Within r2SCAN+rVV10, HgCu2O4 [No. 2] (no spin) is found to have a theoretical Eg^dir of 0.37 eV. Within DFT (r2SCAN), Na2PtZrO5 [Pnma] is found to have a theoretical Eg^dir of 2.11 eV. GaAgS2 [No. 135] was studied in DFT (r2SCAN), where its theoretical Eg^dir equals 1.41 eV. Experimentally, GaAgS2 (I-42d) has a band gap of 2.73 eV (direct). MoMgF8 [No. 13] was studied in HSE06+D3, where its theoretical Eg^dir equals 4.33 eV and its density ρ equals 3.34 g/cc. Al2ZrO5 [Pbam] was studied in hybrid DFT (HSE06), where its theoretical Eg^dir equals 4.72 eV. Be2MgH6 [No. 14] was studied in hybrid DFT (HSE06), where its theoretical Eg^dir equals 5.06 eV. VGa3O6 [No. 2] was studied in r2SCAN+U, where its theoretical Eg^dir equals 1.74 eV. Within hybrid DFT (HSE06), ilmenite SnZnO3 is found to have a theoretical Eg^dir of 3.44 eV. Experiment gives it an optical gap of 3.7 eV (at an unstated temperature, by optical absorption).